According to LDA+SOC, Al4SbAs3 in No. 215 has a hole effective mass m_h* harmonically averaged over directions of 0.183 m_e, a G_H of 37.64 GPa, an aggregate Young's modulus Y (VRH) of 95.65 GPa, a C11 of 103.7 GPa and a C12 of 52.38 GPa. At the DFT (PBEsol) level, MgCd2ZnO4 in P3m1 shows a cell length a of 3.396 angstrom, a c lattice constant of 11.21 angstrom, a mass density of 5.612 g/cm³, a nearest-neighbor distance averaged over all atoms of 2.041 angstrom, a minimum first-shell coordination distance d_min of O of 1.945 angstrom and a distance from oxygen to the furthest atom in its first coordination sphere of 2.206 angstrom. At the r2SCAN+rVV10 level, 2H-WSe2 (+2.4% equibiaxial strain in (0001)) shows a volume per atom of 21.5 Å³/atom. As measured, unstrained WSe2 (P63/mmc) has a volume of 20.15 Å³/atom (diffraction). According to DFT (PBEsol), Ba2FeNbO6 in P4/mmm has a volume per atom of 13.2 Å³/atom. At the DFT (PBE) level, rutile SnO2 in P42/mnm shows a computed minimum direct energy gap of 0.828 eV. Experiment gives it a band gap of 3.8 eV (rutile, powder, UV-vis-NIR diffuse reflectance). According to DFT (PBEsol), CoPt3Cu3 in No. 44 (biaxially strained by +2.25% in the (001) plane, cell otherwise fixed) has a net spin moment of 0.32 μB/atom. According to r2SCAN meta-GGA, Ta2W2CN in No. 10 (-1.5% strain applied along the [100] axis) has a volume per atom of 12.9 Å³/atom. According to PET-MAD-S 1.6 (machine-learned potential), an ultrathin sheet of Mo3Se4Te2 (remark: doubtful: it includes the strain energy of another functional's geometry) has a heat of formation of -0.34 eV/atom. At the SCAN level, TbAs in No. 225 (-1.5% equibiaxial strain in (001)) shows a net spin moment of 3.00 μB/atom. At the PET-OMat-S (machine-learned potential) level, PtNiGeSi in No. 6 shows a lowest zone-centre optic mode frequency (negative when imaginary) of 77.03 cm⁻¹. At the MACE-MPA-0 (machine-learned potential) level, MgPbAl4O8 in F-43m (on the lattice of MgCdAl4O8) shows a polycrystalline longitudinal sound velocity of 7.077 km/s, a v_t (polycrystal) of 2.902 km/s and an elastic-constant Debye temperature T_D of 449.6 K. According to PET-OMat-S (machine-learned potential), LaRhAs in No. 109 has a volume per atom of 22.3 Å³/atom. Measurements on it find a volume of 21.84 Å³/atom (diffraction). At the DFT (PBEsol) level, SnGe7 in No. 156 (-1.5% equibiaxial strain in (0001)) shows a half-trace of the in-plane stress tensor (compression negative) of -2.317 GPa. According to DFT (PBE), CoRu3Si8 in No. 166 (in the CoNi3Si8 lattice) has a nearest-neighbor distance averaged over all atoms of 2.311 angstrom and a Ru-site bond length averaged over the 8 nearest neighbours of 2.369 angstrom. At the PBE+D3(BJ) level, VSSe in No. 156 (in the NbSSe lattice) shows a density of states within about 0.4 eV of the Fermi energy of 0.488 states/eV per atom, a spin polarisation near the Fermi level of -22.56 % and a largest local spin magnetic moment μ_spin of 0.931 μB. According to DFT (PBE), W2CoNi in No. 123 (remark: not the ground state) has a density of states within about 0.2 eV of the Fermi energy of 1.155 states/eV per atom, an avg. Fermi velocity v_F of 2.789 10⁵ m/s, a spin polarisation near the Fermi level of -0.46 %, a largest local spin magnetic moment μ_spin of 0.846 μB, a C11 of 218.0 GPa and a C12 of 358.5 GPa. At the DFT (PBE) level, MgLiP in No. 189 shows a heat of formation of -0.71 eV/atom. At the DFT (PBE) level, IrPt7Ge2Si6 in No. 6 shows a mass density of 12.45 g/cm³, a nearest-neighbor distance averaged over all atoms of 2.439 angstrom, a cell length a of 5.647 angstrom, a unit cell dimension b of 3.644 angstrom, a c lattice constant of 12.13 angstrom and a lattice parameter β (conventional cell) of 90.36 °. According to DFT (PBEsol), In2AsSb in No. 25 has a volume per atom of 31.3 Å³/atom. At the MACE-MPA-0 (machine-learned potential) level, CuPt-ordered InGaAs2 shows a volume per atom of 26.8 Å³/atom. At the DFT (PBEsol) level, Li2NiAlO4 in No. 12 (-3% equibiaxial strain in (001)) shows a volume per atom of 7.9 Å³/atom. According to r2SCAN meta-GGA, Hf2TiVO8 in No. 8 (-1.5% strain applied along the [001] axis) (remark: doubtful) has an average electron effective mass of 3.91 m_e. According to PW91, CrBiMoSb3 in No. 6 has a density of states within about 0.2 eV of the Fermi energy of 0.418 states/eV per atom, a spin polarisation near the Fermi level of -31.03 % and a largest local spin magnetic moment μ_spin of 3.558 μB. At the r2SCAN+D3(BJ) level, In4SeS3 in No. 1 (+0.75% equibiaxial strain in (001)) shows a cell length a of 6.091 angstrom, a unit cell dimension b of 6.101 angstrom, a c lattice constant of 6.107 angstrom, a mass density of 5.292 g/cm³, a nearest-neighbor distance averaged over all atoms of 2.569 angstrom and a minimum first-shell coordination distance d_min of Se of 2.659 angstrom. At the RPBE level, La4Y2O9 in No. 12 (-1.5% equibiaxial strain in (100)) (remark: doubtful) shows an average electron effective mass of 1.43 m_e. At the PET-MAD-S 1.6 (machine-learned potential) level, KPbIClBr in Pmmm shows a heat of formation of -1.44 eV/atom. According to DFT (PBEsol), CoNi2Si6 in No. 71 (+2% strain applied along the [100] axis) has a distance from silicon to the furthest atom in its first coordination sphere of 2.334 angstrom. According to DFT (PBEsol), Ag2MnGeSe4 in No. 121 (remark: not the ground state) has a largest local spin magnetic moment μ_spin of 4.148 μB. At the PW91 level, YPtSb in F-43m shows a volume per atom of 24.1 Å³/atom. In experiments on it, the volume is 23.05 Å³/atom (diffraction). At the DFT (PBE) level, Ca3MnAg5 in No. 148 shows a largest local spin magnetic moment μ_spin of 4.010 μB. According to DFT (PBEsol), LuRhCo in No. 74 (-1.5% equibiaxial strain in (001)) has a net spin moment of 0.19 μB/atom. At the r2SCAN meta-GGA level, MnP-type NiSi (+1.6% equibiaxial strain in (001)) (remark: doubtful: the k-mesh, or the interpolation on it, may be too coarse) shows a density of states within about 0.2 eV of the Fermi energy of 0.241 states/eV per atom.